Computed values

GGA-PBE run on hexagonal yttrium orthoaluminate in P6_3/mmc, hexagonal finished: volume per atom = 12.0 Å³/atom; vs measured: volume = 12.34 Å³/atom (diffraction)
GGA-PBEsol run on GeSiO4 in Cmmm, orthorhombic, +1.12% shear, axes [001] and [100] finished: ΔE vs. the undeformed cell = 0.716 meV/atom, shear stress σ_s = 2.367 GPa